Computed values

According to DFT-HSE06, Mo6CuPt in #200 has a calculated Eg of 0.00 eV.
According to DFT-PBEsol, a neutral C vacancy defect (VC) (site 1 of 2) in Zr4AlC3 in #194 (48 atoms/cell) has an electronic DOS in a window of about ±0.4 eV centered on the Fermi energy of 0.327 states/eV per atom.
According to DFT-HSE06, the (100) surface of ScNiC2 in P4/nmm (8.3 Å film) has a vacuum work function of 3.66 eV.
According to DFT-PBEsol, the (010) surface of P4N6O in Pnnm (10.3 Å film) has a calculated Eg (direct) of 2.425 eV.
According to DFT-PBEsol, the (11-20) surface of CaMg5As4 in P-3m1 (4.3 Å film) has a calculated Eg of 1.13 eV.
At the MACE-MPA-0 (machine-learned potential) level, a neutral Sc vacancy (next to 12 Sc) in YSc4 in I4/mmm (25-atom cell, Y-rich) shows a formation energy E_f of 1.81 eV.
According to DFT-PBEsol, a neutral Ba vacancy defect (VBa) (next to 2 Ag and 1 Rh) in Ba8RhPtAg2 in #10 (24-atom supercell, elemental reference states) has a formation energy E_f of 1.71 eV.
At the DFT-r2SCAN level, AgBC4P2N2 in #35 (remark: doubtful: the cell and its end members may not have kept one structure) shows an enthalpy of mixing ΔH_mix from the P-43m end members AgBC4N4 and AgBC4P4 of -33.02 meV atom⁻¹.
At the DFT-r2SCAN level, Mn-site Co (CoMn) (next to 10 Ir and 2 Mn) in Mn3Ir5 in #65 (substituted fraction x = 1/12) shows a ΔE_sub of 1.16 eV.
According to DFT-PBEsol, the (110) surface plane of Ti2Mo2Ru in #139 (film 8.7 angstroms in thickness) has a calculated Eg of 0.00 eV.
According to DFT-r2SCAN, the (110) surface plane of ZnSnBi2 in #122 (film 4.6 angstroms in thickness) has a γ_surf of 0.36 J m-2.
At the HSEsol level, the (010) surface plane of BeCd2SeTe2 in #44 (film 8.5 angstroms in thickness) shows an IP of 5.54 eV.
At the DFT-HSE06 level, a freestanding sheet of ScGeTe3 in #11 (1-layer-thick film) shows an electronic DOS in a window of about ±0.2 eV centered on the Fermi energy of 0.288 states/eV per atom.
At the DFT (LDA) level, the (010) surface plane of Cu2ZnSiSSe3 in #8 (film 3.8 angstroms in thickness) shows an IP of 5.55 eV.
At the DFT-PBEsol level, Mo3N2 in R-3c shows a bulk modulus of 340 GPa.
According to DFT-PBEsol, the (100) surface of InGa3 in I4/mmm (10.2 Å film) has a γ_surf of 0.62 J m-2.
At the DFT-r2SCAN level, the (11-20) surface of TiVMo2N4 in P3m1 (4.2 Å film) shows an electronic DOS in a window of about ±0.2 eV centered on the Fermi energy of 0.444 states/eV per atom.
At the r2SCAN+D4 level, In6CPN in #2 shows an electronic DOS in a window of about ±0.4 eV centered on the Fermi energy of 0.220 states/eV per atom.
At the DFT-HSE06 level, the (001) surface of Mn2Pt6Ni in Fmmm (17.4 Å film) (remark: not the ground state; doubtful) shows a vacuum work function of 4.96 eV.
At the DFT-HSE06 level, a neutral Sr vacancy in SrIrRh2Ga4 in R-3m (32-atom cell, from the pure elements) (remark: doubtful: it includes the strain energy of another functional's geometry) shows a formation energy E_f of 2.75 eV.
According to TASK, a slab model of the (0001) surface of MgGa2 (ca. 10 Å thick) (remark: doubtful) has an electronic DOS in a window of about ±0.2 eV centered on the Fermi energy of 0.322 states/eV per atom.
At the optB88-vdW level, the (001) surface plane of Pt2AuAg8 in #12 (film 6.1 angstroms in thickness) (remark: doubtful: it includes the strain energy of another functional's geometry) shows a γ_surf of 1.49 J m-2.
At the DFT-HSE06 level, the (11-20) surface plane of YInSe2 in #160 (film 8.1 angstroms in thickness) shows a mean nearest-neighbour distance of 2.784 Å, a height difference between the highest and lowest nuclei in the film of 6.696 Å and a shortest nearest-neighbor distance of 2.680 Å.
According to PET-OMat-S (machine-learned potential), Ca5ZnIn4 in P4/mmm (remark: doubtful: it relaxed to a cell whose proportions differ from the given one's by over 8%; without LO-TO splitting) has a highest optical phonon frequency at Γ of 169 cm⁻¹.
At the MACE-MPA-0 (machine-learned potential) level, CeTeCl in #129 shows an average volume per atom of 27.9 A^3/atom.
When Y2Cu2O5 (Pna21) is measured, the formation enthalpy is -2210 kJ/mol (powder, 298.15 K). According to DFT (LDA), Y2Cu2O5 in #12 (remark: doubtful: it includes the strain energy of another functional's geometry) has a ΔEf of -2.54 eV/atom.
According to DFT-r2SCAN, the (110) surface plane of TiMnRh2 in #123 (film 8.7 angstroms in thickness) has an electronic DOS in a window of about ±0.2 eV centered on the Fermi energy of 0.592 states/eV per atom, a spin polarisation of the electronic states near the Fermi level of 9.27 % and a largest local magnetic moment (spin contribution) of 4.109 μ_B.
According to DFT-r2SCAN, As-site S (SAs) (next to 1 Al and 3 In) in In2AlAs2Sb in #8 (substituted fraction x = 1/12) has an a of 14.34 Å, a unit-cell parameter b of 4.310 Å, a lattice constant c of 6.115 Å, a mean dopant–neighbour distance over the 4 closest atoms of 2.628 Å and a change in average atomic volume of 0.553 %.
According to PET-MAD-S 1.6 (machine-learned potential), Mg3PtAu2 in #123 has a bulk modulus of 86 GPa.
According to DFT-r2SCAN, Tl2CdSe2 in Pbam has an electron effective mass of 0.31 m0.
According to DFT-PBEsol, the (110) surface plane of La2ScAg in #99 (film 10.0 angstroms in thickness) has a γ_surf of 0.89 J m-2.
At the DFT (LDA) level, a freestanding sheet of GeO in #31 (1-layer-thick film) shows a calculated Eg of 2.81 eV.